First-principles data

Calculations on Ga3B2As5 (space group Imm2) with hybrid DFT (HSE06) yield a calculated E_g (direct) of 1.403 eV. With DFT (r2SCAN), we obtain for Ga3AlN2As2 (space group Cm) a near-Fermi-level density of states (DOS, window half-width ≈ 0.2 eV) of 0.038 states/eV per atom. Calculations on Al4N2PSb (space group Cm) with DFT (r2SCAN) yield a calculated E_g of 0.00 eV. With DFT (r2SCAN), we obtain for Ti2TaSn (space group Ama2) (remark: doubtful) an electron-phonon interaction constant lambda of 1.415 and a conduction-electron mean free path at 300 K of 0.787 nm. Calculations on NaGaS2 (space group P-3m1) with hybrid DFT (HSE06) (remark: doubtful: it includes the strain energy of another functional's geometry) yield a ΔE_f of -0.92 eV atom⁻¹. With MS0, we obtain for MnRh2Sn intermetallic (space group I4/mmm) a mean atomic volume of 15.0 A^3/atom. Experiment gives MnRh2Sn (Fm-3m) a volume of 15.27 Å³/atom (diffraction). With DFT-PBEsol, we obtain for ReIn intermetallic (space group P6/mmm) (cell parameters taken from MnIn) a softest optical mode frequency at q = 0 (negative if unstable) of 60.98 cm^-1. With DFT-PBEsol, we obtain for MgCd5Te6 (space group C222) (+1.5% shear strain between [010] and [001]) a strain energy E_s of 0.454 meV per atom and a shear stress τ of 0.285 GPa. Calculations on tin platinum germanide (SnPtGe) (space group F-43m) with DFT (LDA) yield a calculated E_g of 0.00 eV. Calculations on Nb2MoCo intermetallic (space group P4/mmm) (+1.2% strain applied along the [001] axis) with DFT-PBEsol yield a softest optical mode frequency at q = 0 (negative if unstable) of 113.3 cm^-1. With DFT-PBEsol, we obtain for Cd2OS (space group I-42d) a mean atomic volume of 19.9 A^3/atom. With PET-OMat-S (machine-learned potential), we obtain for HgAl2Se4 (space group P-42m) a softest optical mode frequency at q = 0 (negative if unstable) of 35.36 cm^-1.